First-principles data

Within LAK, cubic Cu4Al in P2_13, No. 198 ((001)-plane biaxial strain: +1%) (remark: doubtful) is found to have a DOS near E_F (about ±0.4 eV) of 0.278 states/eV per atom. cubic Sr2Au6Ge in Fm-3m, No. 225 was studied in WC, where its DOS near E_F (about ±0.2 eV) equals 0.326 states/eV per atom. Within GW (G0W0 from PBE), trigonal Mg4S2SeTe in P3m1, No. 156 ((0001)-plane biaxial strain: +1%) is found to have a computed band-gap energy of 2.9 eV. rhombohedral Na5AuAs2 in R-3m, No. 166 was studied in MACE-MPA-0 (machine-learned potential), where its volume equals 24 Å³/atom. Pt2Al3 in P63/mmc (at 9 GPa) was studied in M06-SX, where its DOS near E_F (about ±0.2 eV) equals 0.299 states/eV per atom. Measurements on unstrained Co2B (tetragonal CuAl2-type, I4/mcm) find an ordered moment of 0.8 μB (for Co). tetragonal Co2B in I4/mcm, No. 140 (uniaxial strain ε = -1% along [110]) was studied in HSE06 hybrid DFT (remark: doubtful: the cell isn't fully relaxed), where its DOS near E_F (about ±0.2 eV) equals 0.185 states/eV per atom, its spin polarization near the Fermi level equals -22.11 %, its largest atomic spin magnetic moment equals 1.677 μ_B, its strain energy equals 0.949 meV atom⁻¹ and its stress along the uniaxial loading direction (positive for tension) equals -4.117 GPa. hexagonal Co3Ru in P-6m2, No. 187 was studied in SevenNet-0 (machine-learned potential), where its volume equals 12 Å³/atom. trigonal InMgTiCl6 in P312, No. 149 (constrained to the InCdTiCl6 lattice) was studied in SevenNet-l3i5 (machine-learned potential), where its polycrystalline shear modulus in the Voigt-Reuss-Hill approximation equals 6.42 GPa, its Hill-averaged Young's modulus equals 16.49 GPa, its elastic stiffness c11 equals 30.99 GPa, its elastic stiffness c12 equals 12.80 GPa, its elastic stiffness c13 equals 6.25 GPa and its elastic stiffness c33 equals 13.90 GPa. As measured, unstrained KNbO3 (P4mm) has a volume of 12.98 Å³/atom (diffraction). tetragonal KNbO3 in P4mm, No. 99 ((110)-plane biaxial strain: +1%) was studied in r2SCAN meta-GGA, where its volume equals 13 Å³/atom. monoclinic Mg2Ge2As3P in C2, No. 5 was studied in r2SCAN meta-GGA, where its volume equals 24 Å³/atom. Within vdW-DF, IrCuO4 in Cmmm (remark: doubtful) is found to have a volume of 11 Å³/atom. tetragonal PbGeSi4N8 in I-4, No. 82 ([100]–[001] shear strain: +3%) was studied in GFN1-xTB (tight binding) (remark: doubtful), where its harmonic mean of the directional hole effective masses equals 1.956 m_0. monoclinic C6H8N2 in P2_1/c, No. 14 was studied in r2SCAN+D3(BJ), where its longest center-to-vertex distance in the N coordination polyhedron equals 1.339 Å. tetragonal MnAu4Zn3 in I4/mmm, No. 139 was studied in MACE-MPA-0 (machine-learned potential), where its volume equals 16 Å³/atom. orthorhombic ordered CdSe0.5Te0.5 in Pmmn, No. 59 was studied in r2SCAN meta-GGA, where its a equals 4.139 Å, its b-axis lattice constant equals 5.912 Å, its c-axis length equals 8.392 Å, its D_calc equals 6.977 g cm⁻³ and its mean distance to the closest neighbouring atom equals 2.869 Å. hexagonal Co6NbSi4 in P-6m2, No. 187 was studied in PET-OMat-S (machine-learned potential), where its heat of formation equals -0.5 eV/atom. Within SOGGA, tetragonal ZnV2O4 ((001)-plane biaxial strain: +2%) is found to have a magnetic moment of 0.0 μ_B/atom. Within r2SCAN+SOC, tetragonal MgTe in P4_2/mnm, No. 136 (+1% strain along the [100] axis, no transverse cell relaxation) is found to have a strain energy of 0.181 meV atom⁻¹ and a stress along the uniaxial loading direction (positive for tension) of 0.324 GPa. cubic Rb3CoH6 in Fm-3m, No. 225 ((111)-plane biaxial strain: +2.4%) was studied in optB86b-vdW, where its median energy of optical transitions equals 5.966 eV, its strain energy equals 2.403 meV atom⁻¹ and its average in-plane stress (tensile positive) equals 1.147 GPa. Within GW (G0W0 from r2SCAN), trigonal Li2GeF6 in P321, No. 150 is found to have a computed band-gap energy of 11.7 eV. Within revTPSS, orthorhombic Li3La3Pd2PtSi3 in Imm2, No. 44 (remark: doubtful: the gap is so narrow that the bands may be inverted) is found to have an average electron effective mass of 0.30 m_0. monoclinic C7H5As in Pc, No. 7 was studied in evGW0@r2SCAN, where its computed band-gap energy equals 4.8 eV. Within OFR2, cubic Zr4N in Pm-3m, No. 221 is found to have a heat of formation of -0.8 eV/atom. Within DFT (PBEsol), Ti2CN in P3m1 is found to have a computed band-gap energy of 0.0 eV.